DFT results

## Ti₂N₂O in Cmc2₁, uniaxially strained by -4.5% along [100]
PBE results
cell volume per atom: 16.6 Å^3/atom

## Zn8S4Se3Te in P3m1
r²SCAN results
cell volume per atom: 21.8 Å^3/atom

## TiTaS2Te2 in P-6m2, at 1 GPa
r²SCAN+rVV10 results
cell volume per atom: 22.5 Å^3/atom

## ThZn4C4 in I4/m
r²SCAN results
cell volume per atom: 12.9 Å^3/atom

## hexagonal WSi₂ in P6₂22
PBEsol results
cell volume per atom: 13.3 Å^3/atom
measured: WSi2 (I4/mmm): volume 13.48 Å³/atom (diffraction)

## ZnTlGaO₄ in R3m, P = 4.5 GPa
PET-MAD-S 1.6 (machine-learned potential) results
cell volume per atom: 11.9 Å^3/atom

## A15 Zr₃Au
EAM (force field) results
cell volume per atom: 23.0 Å^3/atom
measured: volume 20.64 Å³/atom (diffraction)

## HfPtS₄ in P2/m
PBE+D3(BJ) results
cell volume per atom: 19.7 Å^3/atom

## MnGa₄ in Im-3m, uniaxially strained by -2% along [110]
CHGNet 0.3.0 (machine-learned potential) results
cell volume per atom: 17.7 Å^3/atom

## TiBiFe2O6 in R3, +3% biaxial strain in the (0001) plane
SevenNet-l3i5 (machine-learned potential) results
cell volume per atom: 12.5 Å^3/atom

## TiPb₂NbO₆ in Pmm2
MS2 results
cell volume per atom: 12.9 Å^3/atom

## Ba₂Sc₂CAs₂ in P-6m2
SevenNet-l3i5 (machine-learned potential) results
cell volume per atom: 26.9 Å^3/atom

## Ru₂Ni₂CuAl₅ in P2/m, uniaxially strained by +1.2% along [001]
PET-OMat-S (machine-learned potential) results
cell volume per atom: 13.0 Å^3/atom

## CdZnGe₂O₆ in R3
PBEsol results
cell volume per atom: 10.7 Å^3/atom

## Mn₂CoNi in P2/m
PBEsol results
cell volume per atom: 10.2 Å^3/atom

## Pb₃ZrTi₂O₉ in Pmm2
MACE-MPA-0 (machine-learned potential) results
remark: doubtful: it relaxed to a cell whose proportions differ from the given one's by over 8%
cell volume per atom: 14.8 Å^3/atom

## Cs2IrCl3I3 in R3m
SevenNet-l3i5 (machine-learned potential) results
cell volume per atom: 39.0 Å^3/atom

## PtGa in P4/mmm
PBE results
cell volume per atom: 15.4 Å^3/atom

## GeS in R3m
PBE results
cell volume per atom: 21.1 Å^3/atom
measured: GeS (Pnma): volume 20.54 Å³/atom (diffraction)

## 2H-AlP
r²SCAN results
cell volume per atom: 20.6 Å^3/atom

## MgGeN₂ in P3m1
PBEsol results
cell volume per atom: 12.0 Å^3/atom

## In3Cu5O4 in Cm, -2% biaxial strain in the (010) plane
PBEsol results
cell volume per atom: 15.4 Å^3/atom

## KGdIr₂S₆ in P4/mmm, P = 4 GPa
MACE-MPA-0 (machine-learned potential) results
cell volume per atom: 19.7 Å^3/atom

## Sr₂LaTaP₄ in C2/m
PBE results
cell volume per atom: 24.5 Å^3/atom